DFT results

| crystal | symmetry | system | functional | result | measured |
|---|---|---|---|---|---|
| rock-salt NaBr | Fm-3m | -1.5% biaxial strain in the (110) plane | PET-MAD-S 1.6 (machine-learned potential) | mean atomic volume 25.8 A^3/atom | unstrained NaBr (Fm-3m): volume 26.65 Å³/atom (305 K, diffraction) |
| chalcopyrite ZnGeP$_{2}$ | - | - | LDA | mean atomic volume 19.2 A^3/atom | volume 20.05 Å³/atom (diffraction) |
| PbAs$_{2}$O$_{6}$ | P$\bar{3}$1m | - | GGA-PBEsol | orientationally averaged effective hole mass (harmonic average) 0.611 m_0 | - |
| KMgBi | P4/nmm | - | WC | computed energy band gap 0.50 eV | band gap 0.02 eV (single crystal, 5.2 K, scanning tunnelling spectroscopy) |
| LaNi2B2C | I4/mmm | - | PET-OMAD-S (machine-learned potential) | mean atomic volume 11.4 A^3/atom | - |
| AlN | - | biaxially strained by +1.2% in the (0001) plane | WC | mean atomic volume 10.7 A^3/atom | unstrained AlN (P63mc): volume 10.43 Å³/atom (diffraction) |
| ordered PbSe$_{0.25}$S$_{0.75}$ | Pm$\bar{3}$m | - | PET-OMAD-S (machine-learned potential) | transverse acoustic velocity v$_{T}$ in polycrystalline form 1.767 km s⁻¹; θ$_{D}$ from elastic constants 197.3 K | - |
| c-BAs | - | biaxially strained by +2.4% in the (111) plane | r²SCAN | mean atomic volume 14.3 A^3/atom | unstrained BAs (F-43m): volume 13.63 Å³/atom (diffraction) |